Task: estimate the r2SCAN+rVV10 result for sperrylite (PtAs$_{2}$).
Answer: V/N 17.9 Å³/atom
When PtAs2 (Pa-3) is measured, the volume is 17.71 Å³/atom (diffraction).

Q: What does r2SCAN+U+rVV10 give for monoclinic Na$_{2}$CuV$_{2}$F$_{14}$ [#4]?
A: The V/N is 12.5 Å³/atom.

Task: estimate the GGA-PBE result for Na4PtCrSe4 [P21].
Answer: V/N 23.6 Å³/atom

Task: estimate the r2SCAN+rVV10 result for orthorhombic Y$_{2}$MnS$_{4}$ [#36].
Answer: V/N 21.3 Å³/atom

Q: What does r2SCAN+rVV10 give for hexagonal CsZnSb [#194]?
A: The V/N is 35.6 Å³/atom.

Task: estimate the HSE06 result for monoclinic TlAuI$_{2}$ [#12].
Answer: V/N 55.8 Å³/atom

Task: estimate the r²SCAN result for CsLiCl2 [P4/mmm].
Answer: V/N 35.5 Å³/atom

Q: What does r2SCAN+rVV10 give for zinc-blende CuF?
A: The V/N is 13.4 Å³/atom.

Q: What does GGA-PBE give for cubic EuTl$_{3}$ [#221]?
A: The V/N is 29.5 Å³/atom.
In the lab, it shows a volume of 26.26 Å³/atom (diffraction).

Task: estimate the GGA-PBE result for tetragonal Sc$_{2}$NiB$_{6}$ [#127].
Answer: V/N 9.5 Å³/atom

Q: What does r2SCAN+rVV10 give for YMoBO6 [P21]?
A: The V/N is 11.5 Å³/atom.

Task: estimate the GGA-PBE result for double perovskite Ba$_{2}$MnReO$_{6}$.
Answer: V/N 13.8 Å³/atom

Q: What does r2SCAN+U give for monoclinic Rb$_{3}$Co$_{2}$O$_{5}$ [#6]?
A: The V/N is 18.5 Å³/atom.

Q: What does r²SCAN give for PX-phase PbTiO$_{3}$?
A: The V/N is 14.7 Å³/atom.
As measured, it has a volume of 14.65 Å³/atom (293 K, diffraction).

Q: What does r2SCAN+rVV10 give for PbCdOF2 [Cmcm]?
A: The V/N is 15.4 Å³/atom.

Q: What does r2SCAN+rVV10 give for tetragonal NiSe [#129]?
A: The V/N is 17.8 Å³/atom.
When NiSe (P63/mmc) is measured, the volume is 15.51 Å³/atom (diffraction).